First-principles data

Compound, Symmetry, Case, experimental value, Functional, Remark, Result
Ga₃LaZn₂, "P6/mmm, No. 191", -, -, LAK, -, formation energy -0.36 eV per atom
Ga₂Mg₃O₆, "R3m, No. 160", "(0001) plane strained biaxially by -2.4%, remaining dimensions unchanged", -, r2SCAN meta-GGA, without LO-TO splitting, highest zone-center phonon 743 cm⁻¹
Sr2ScNbO6, R-3, -, -, HSE06 hybrid DFT, -, formation energy -3.25 eV per atom
wurtzite BeO, P63mc, +5.4% shear strain between [11-20] and [0001], "unstrained BeO (wurtzite, P63mc): band gap 10.6 eV", HSE06 hybrid DFT, -, calculated band gap 9.37 eV
C₂InSSc₄, "P-6m2, No. 187", -, -, r2SCAN meta-GGA, -, volume 17.0 Å³ per atom
CsCl-type FeV, -, -, "saturation moment per atom 0.49 μB (CuZn type, 0 K, ordered state)", PBEsol+SOC, -, magnetic moment 0.37 μB per atom
AuCa₂Cu, "P4/mmm, No. 123", -, -, HISS+SOC, -, density of states within about 0.2 eV of the Fermi level 0.584 states/eV per atom; mean Fermi velocity 5.972 10⁵ m/s
CdPb₃S₄, "Pm-3m, No. 221", -, -, GGA-PBEsol, -, formation energy -0.51 eV per atom
BaPb3O4, I4mm, on the lattice of SrPb3O4, -, GGA-PBEsol, doubtful: it relaxed to a cell whose proportions differ from the given one's by over 8%, lowest optical phonon at the zone centre (negative if imaginary) 59.82 cm⁻¹
AuCuRb₂S₂, "C2/m, No. 12", -, -, GGA-PBEsol, -, static dielectric constant 9.3
Hf2Ti2O, P4/mmm, on the lattice of Hf2Zr2O, -, BEEF-vdW, without LO-TO splitting, highest zone-center phonon 395 cm⁻¹
AlCuSSe, "Pm, No. 6", -, -, GGA-PBEsol, doubtful, hole mass (harmonic mean over directions) 0.868 m_e
Cu₂MgS₂Se₂Sn, "C2, No. 5", -, -, DFT-LDA, -, formation energy -0.59 eV per atom
S₃Se₃VZr₂, "P3m1, No. 156", -, -, LDA+SOC, -, "density of states within about 0.2 eV of the Fermi level 0.342 states/eV per atom; largest spin moment on one atom 1.136 μB; largest orbital moment on one atom, in size 0.018 μB"
GdCuMnGe2, I-4m2, -3.6% biaxial strain in the (100) plane, -, r2SCAN meta-GGA, -, volume 16.8 Å³ per atom
ScIn2N3, P3m1, -, -, LAK, doubtful: it includes the strain energy of another functional's geometry, formation energy -0.72 eV per atom
BiCdI₆Rb, "P312, No. 149", 6 GPa, -, r2SCAN+D3(BJ)-ATM, -, calculated band gap 2.84 eV
KLi₂NaSe₂, "P4mm, No. 99", -, -, HSE06 hybrid DFT, -, calculated smallest direct gap 3.138 eV; median energy of the optical transitions 7.057 eV
CuHgNaS₄Sn, "I-4, No. 82", -, -, MACE-MPA-0 (machine-learned potential), -, bulk modulus 44 GPa
CdCu₂S₄Ti, "I-42m, No. 121", -1.5% [100] uniaxial strain, -, HSE06 hybrid DFT, -, calculated band gap 1.75 eV
Au₃LaLuSc, "I4/mmm, No. 139", -, -, r2SCAN+SOC, -, density of states within about 0.4 eV of the Fermi level 0.703 states/eV per atom
HfSi₆VW, "Fmm2, No. 42", -, -, DFT-LDA, -, density of states within about 0.2 eV of the Fermi level 0.251 states/eV per atom
Mg2SiO4, Cmc21, +2.4% biaxial strain in the (001) plane, "unstrained Mg2SiO4 (forsterite, orthorhombic, Pnma): static permittivity 6.2", r2SCAN meta-GGA, -, static dielectric constant 21.5
AlCaO₆SrTa, "F-43m, No. 216", -, -, GGA-PBEsol, -, bulk modulus 185 GPa